DFT results

Compound	Symmetry	Case	expt.	Functional	Remark	Result
rhombohedral Al5 C1 N4	R3m, no. 160	-	-	r2SCAN meta-GGA	the magnetic order is undecided	total magnetic moment per atom 0.04 μB per atom
orthorhombic S2 Te3 Y2	Cmcm, no. 63	-	-	r2SCAN meta-GGA	-	bulk elastic modulus 43 GPa
orthorhombic Ca1 O3 Pd1	Cmcm, no. 63	-	-	HSE06 hybrid DFT	-	calculated E_gap 2.51 eV
tetragonal Fe1 Ga1	P4/mmm, no. 123	(201)-oriented surface	-	r2SCAN meta-GGA	-	vacuum work function 4.24 eV
orthorhombic B6 O12 Te1	Pnnm, no. 58	-	-	HSE06 hybrid DFT	-	calculated E_gap 5.94 eV
monoclinic Mo2 O8 Sn1	P21/c, no. 14	temperature: 300	-	r²SCAN+rVV10	-	largest principal value of the r2SCAN BTE lattice thermal conductivity tensor at 300 K 8.87 W/m·K; isotope-pure κph at T = 300 K, averaged over directions (BTE, r2SCAN) 5.87 W/m·K; τ_4ph⁻¹/τ_tot⁻¹ for heat-carrying modes (r2SCAN-BTE, T = 300 K) 6.0 %; phonon mean free path at which the normalized cumulative κL reaches 0.5 (BTE with r2SCAN, T = 300 K) 33.9 nm; phononic thermal conductivity κph parallel to the crystallographic a axis at 300 K from the BTE at the r2SCAN level 1.56 W/m·K; phonon thermal conductivity along b at 300 K from r²SCAN Boltzmann transport calculations 7.05 W/m·K
rhombohedral Ba1 C1 O3	R3m, no. 160	-	Ba1 C1 O3 (Pnma): highest zone-centre phonon = 1520 cm⁻¹ (unpolarised Raman)	HSE06 hybrid DFT	without LO-TO splitting	highest-frequency Γ mode without LO–TO splitting 1461 cm-1
orthorhombic Au1 Cs8 O1 Rb1	Cmcm, no. 63	-	-	r2SCAN meta-GGA	-	mass density 2.59 g cm⁻³; E_coh 1.49 eV atom⁻¹; DOS at EF 0.595 per eV per atom